DFT results

Within DFT (PBEsol), cubic K2SiF6 (at 6 GPa) is found to have a mean atomic volume of 12.3 Å^3/atom. Measurements on K2SiF6 (Fm-3m) at ambient pressure find a volume of 14.47 Å³/atom (diffraction).

Within SevenNet-l3i5 (machine-learned potential), TaRhCo2 (P4/mmm) is found to have a mean atomic volume of 13.1 Å^3/atom.

HgF2 (Fm-3m) was studied in PET-OMAD-S (machine-learned potential), where its mean atomic volume equals 14.1 Å^3/atom. In the lab, it shows a volume of 14.17 Å³/atom (diffraction).

Within DFT (PBEsol), orthorhombic In2AlSb3 (Imm2) is found to have a mean atomic volume of 32.7 Å^3/atom.

WC-type ZrTe (-2.4% uniaxial strain along [0001]) was studied in PET-OMAD-S (machine-learned potential), where its mean atomic volume equals 23.3 Å^3/atom. Measurements on unstrained ZrTe (P-6m2) find a volume of 23.68 Å³/atom (diffraction).

Within DFT-LDA, cubic YB6 (Pm-3m) is found to have a mean atomic volume of 9.4 Å^3/atom.

AlB2-type ZrB2 (at 2.5 GPa) was studied in DFT-LDA, where its mean atomic volume equals 9.8 Å^3/atom. As measured, ZrB2 (P6/mmm) at ambient pressure has a volume of 10.18 Å³/atom (diffraction).

YNi2Si2 (I4/mmm) was studied in MACE-MPA-0 (machine-learned potential), where its mean atomic volume equals 15.2 Å^3/atom. When YNi2Si2 (I4/mmm) is measured, the volume is 14.97 Å³/atom (diffraction).

TiP-type ZrAs was studied in PET-OMat-S (machine-learned potential), where its mean atomic volume equals 20.6 Å^3/atom. When it is measured, the volume is 20.16 Å³/atom (diffraction).

Within PET-OMAD-S (machine-learned potential), rock salt PbS (at 1 GPa) is found to have a mean atomic volume of 25.3 Å^3/atom. In experiments on PbS (Fm-3m) at ambient pressure, the volume is 26.06 Å³/atom (250 K, diffraction).

trigonal GaAlP2 (P3m1) (-2% uniaxial strain along [0001]) was studied in DFT (PBEsol), where its mean atomic volume equals 20.0 Å^3/atom.

AlB2-type TaB2 was studied in PET-OMAD-S (machine-learned potential), where its mean atomic volume equals 9.0 Å^3/atom. In experiments on it, the volume is 8.93 Å³/atom (diffraction).